First-principles data

Experiment gives SnTe (Fm-3m) a volume of 31.55 Å³/atom (diffraction). Calculations on rock-salt SnTe with SCAN yield a volume of 32 Å³/atom.
With PET-OMAD-S (machine-learned potential), we obtain for Al3Nb2Hf3 (space group P6_3/mcm) (remark: without LO-TO splitting) a highest zone-center phonon frequency of 338 cm-1.
With PBE, we obtain for Ga2ScN3 (space group Cm) (remark: doubtful: it includes the strain energy of another functional's geometry) a formation energy of -0.8 eV/atom.
Calculations on SnSiGe2 (space group R3m) (+1.6% biaxial strain in the (0001) plane) with PBE yield a strain normal to the (0001) plane of -0.615 %.
Calculations on Mo (space group P63/mmc) with MACE-MPA-0 (machine-learned potential) yield a lowest optical phonon at the zone centre (negative if imaginary) of -64.85 cm⁻¹.
With mBJ, we obtain for CdPO3 (space group R3) a mean electron effective mass of 0.92 m_e.
With PBEsol0, we obtain for Mg2TiSiO6 (space group R3) a calculated smallest direct gap of 5.894 eV.
Calculations on Al3LuLa2O9 (space group Cmmm) (pressure: 6 GPa) with PBE yield a volume of 10 Å³/atom.
Experiment gives Ge (Fd-3m) a shear modulus of 54.5 GPa (isotropic aggregate from single-crystal elastic constants) and a Young's modulus of 138 GPa. With Tersoff (force field), we obtain for 4H-Ge (P63/mmc before relaxation) a shear modulus (Hill average) of 58.07 GPa, a Young's modulus (Hill average) of 138.8 GPa, an elastic constant C11 of 156.6 GPa, an elastic constant C12 of 39.41 GPa, an elastic constant C13 of 31.24 GPa and an elastic constant C33 of 164.9 GPa.
With rev-vdW-DF2, we obtain for Zn3GeO4 (space group R3m) (-1% (0001) biaxial strain) a mean electron effective mass of 0.16 m_e.
With PET-OMat-S (machine-learned potential), we obtain for In3AlGa2P6 (space group P31m) (+1% biaxial strain in the (0001) plane) a volume of 24 Å³/atom.
Calculations on SnHfPb2O6 (space group I4mm) with r2SCAN yield a lattice constant a of 5.807 Å, a lattice constant c of 8.265 Å, a density of 9.625 g/cm³ and a mean distance to the nearest neighbour of 2.144 Å.
With LDA, we obtain for TaRuBa2O6 (space group P4/mmm) a net magnetic moment of 0.1 μB/atom.
Experiment gives LaS (Fm-3m) a Debye temperature of 276 K (calorimetric, low-temperature specific heat). With PET-OMAD-S (machine-learned potential), we obtain for rock-salt LaS (space group Fm-3m) a longitudinal speed of sound in a polycrystal of 4.952 km/s, a transverse speed of sound in a polycrystal of 2.261 km/s and an elastic Debye temperature of 260.6 K.
With LDA, we obtain for H2InFeS4 (space group Pm) a density of states within about 0.4 eV of the Fermi level of 0.364 states/eV per atom.
With PBEsol, we obtain for ScInN2 (space group P4/mmm) an elastic constant C33 of 310.7 GPa and an elastic constant C44 of 129.2 GPa.
With PBE, we obtain for Al2CuRu (space group P4/mmm) (-3% equibiaxial strain in (100), other strain components zero) (remark: doubtful) an energy relative to the unstrained cell of 29.09 meV/atom.
With LDA, we obtain for BiSbTe3 (space group R3m) a volume of 32 Å³/atom.
With PBE, we obtain for fluorite-type SrCl2 (space group Fm-3m) (+2% (001) biaxial strain) a hole mass (harmonic mean over directions) of 1.101 m_e, an energy relative to the unstrained cell of 5.258 meV/atom and a mean in-plane stress, positive in tension of 1.407 GPa.
Calculations on Ti2HfGeO8 (space group Imm2) (with the lattice vectors of HfSn2GeO8) with HSE06 yield a calculated smallest direct gap of 2.712 eV.
Calculations on a 2D form of YCI (+4.5% in-plane uniaxial strain perpendicular to the shortest lattice vector) with revPBE yield a density of states within about 0.2 eV of the Fermi level of 0.317 states/eV per atom.
When unstrained In3PAs2 (alloy, F-43m) is measured, the band gap is 0.7 eV (0 K, transmission edge and photoluminescence). Calculations on In3PAs2 (space group Pmm2) (+2% equibiaxial strain in (001), other strain components zero) with HSE06 yield a calculated smallest direct gap of 0.386 eV.
With r2SCAN+D3(BJ), we obtain for AlGa4InP6 (space group R3) (+2% (0001) biaxial strain) a static dielectric constant of 11.
In the lab, unstrained SnZnP2 (chalcopyrite, I-42d) shows a = 5.652, c = 11.305 Å (298 K) and a density of 4.52 g/cm³ (298 K, X-ray). With PBEsol, we obtain for chalcopyrite SnZnP2 (-1.5% [001] uniaxial strain) a lattice constant a of 5.652 Å, a lattice constant c of 11.11 Å, a density of 4.603 g/cm³, a mean distance to the nearest neighbour of 2.397 Å, a shortest distance from Sn to its first shell of neighbours of 2.514 Å and a longest distance from Sn to its first shell of neighbours of 2.514 Å.